First-principles data

When monoclinic Sr2Fe4Cr2O11 in C2 is calculated with r2SCAN+U, the largest atomic moment is 3.70 μB, the magnetisation is 0.00 T and the lead of parallel spins over the best other order is -217 meV per magnetic atom. We ran DD-r2SCANH with spin-orbit coupling on Lu2TeO6 in P321 and found that its excess of the least direct gap over the band gap by DD-r2SCANH is 0.13 eV. When monoclinic AgMn(PO4)2 in C2/m is calculated with r2SCAN+U, the density is 4.23 g/cm³ and the energy above competing phases is 8 meV/atom. When orthorhombic BaPd3Ga2 in Imma (no spin) is calculated with DFT-r2SCAN, the energy of formation is -0.78 eV per atom. When hexagonal La2NiVO6 in P6_3/mmc is calculated with r2SCAN+rVV10, the computed band gap is 0.13 eV. We ran r2SCAN+D4 on triclinic BiAsBr5Cl in P-1 and found that its density is 4.41 g/cm³ and its energy above competing phases is 29 meV/atom. When monoclinic CeOs3IrB4 in P2 is calculated with DFT-PBE, the energy of formation is -0.45 eV per atom. We ran r2SCAN+rVV10 on monoclinic Na2AgGdBr6 in C2 and found that its energy of formation is -1.63 eV per atom. We ran evGW0 from PBE on orthorhombic TlOF in Imm2 and found that its least direct gap by evGW0 is 0.83 eV. In experiments on LiBO2 (P21/c), the optical gap is 7.56 eV (vacuum-UV transmission cutoff). When orthorhombic LiBO2 in Pna2_1 is calculated with DFT-HSE06, the computed least direct gap is 10.47 eV. We ran DFT-r2SCAN on hexagonal NaCuP in P6_3/mmc (no spin) and found that its bulk modulus is 54 GPa. We ran DFT-PBE on cubic EuMg in Pm-3m and found that its energy of formation is -0.12 eV per atom. When the (1 1 0) surface of tetragonal Ti4NbMoAl2 in I4/mmm is calculated with DFT-r2SCAN, the surface energy is 2.17 J/m². When L21 NdAu2In (no spin) is calculated with DFT-PBE, the density is 11.89 g/cm³ and the states at Fermi level is 0.40 per eV per atom. When Ta4GaC3 in P63/mmc is calculated with DFT-r2SCAN, the net moment is 0.00 μB per atom. We ran DFT-r2SCAN on tetragonal YCd2 in I4/mmm and found that its bulk modulus is 59 GPa. We ran r2SCAN+U on monoclinic CuNi4O8 in Cm (remark: the magnetic order is undecided) and found that its net moment is 0.08 μB per atom. We ran r2SCAN+U on rhombohedral SrCa3MnO5 in R3m and found that its net moment is 0.00 μB per atom. When schreibersite (Fe2NiP) is calculated with DFT-PBE, the energy of formation is -0.35 eV per atom. We ran r2SCANh on Mg16Ti3Si5O32 in Pm and found that its net moment is 0.00 μB per atom. We ran DFT-r2SCAN on monoclinic U4CPO2 in C2/m and found that its net moment is 0.00 μB per atom. We ran DFT-HSE06 on dolomite (CaMg(CO3)2) and found that its computed least direct gap is 7.68 eV. We ran DFT-r2SCAN on monoclinic CaCu2F7 in C2/c and found that its net moment is 0.00 μB per atom. When orthorhombic B3O4F in Pca2_1 is calculated with DFT-r2SCAN, the energy of formation is -2.62 eV per atom.